Simulation summary

| Crystal | Space group | Case | experiment | Theory | Result |
|---|---|---|---|---|---|
| monoclinic CN$_{2}$Nb$_{2}$Ta | #12 | at a pressure of 8 GPa | - | PBE | density of states within about 0.4 eV of the Fermi energy 0.414 states/eV per atom |
| rhombohedral CoPd | #166 | - | CoPd (alloy, Fm-3m): saturation moment per atom 1.165 μB (magnetic induction) | rSCAN | net magnetic moment μ 1.1 μ_B/atom |
| hexagonal GeSb4Te7 | P-3m1 | +1% biaxial strain in the (0001) plane | - | rVV10 | cell volume per atom 33 A^3/atom |
| Ga3AlN4 | P-43m | - | - | PET-OMat-S (machine-learned potential) | cell volume per atom 11 A^3/atom |
| monoclinic BiCu$_{2}$S$_{3}$ | #14 | uniaxial strain ε = -0.75% along [100] | - | PBEsol | cell volume per atom 21 A^3/atom |
| monoclinic ordered NaCl$_{0.6}$I$_{0.4}$ | #12 | -1% biaxial strain parallel to (001) | - | PBE | length of lattice vector a 13.96 Å; b 4.241 Å; c-axis length 10.60 Å; density 2.877 g/cc; average nearest-neighbor distance ⟨d$_{NN}$⟩ 2.893 Å; shortest Na–X distance (X in the first shell) 2.798 Å |
| orthorhombic MoSi$_{8}$TiW$_{2}$ | #65 | - | - | PBE | density of states within about 0.4 eV of the Fermi energy 0.258 states/eV per atom |
| tetragonal C$_{2}$VZr | #123 | (001)-plane biaxial strain: +3%, cell clamped out of plane | - | PBEsol | average nearest-neighbor distance ⟨d$_{NN}$⟩ 2.188 Å; shortest V–X distance (X in the first shell) 2.188 Å; longest V–neighbour distance in the first coordination sphere 2.290 Å |